First-principles data

When NbNi3 in P21/m is calculated with OFR2 (remark: doubtful: it includes the strain energy of another functional's geometry), the ΔEf is -0.31 eV atom⁻¹. In the lab, NbNi3 (Pmmn) shows a formation enthalpy of -130 kJ/mol (give or take 0.049, by calorimetry).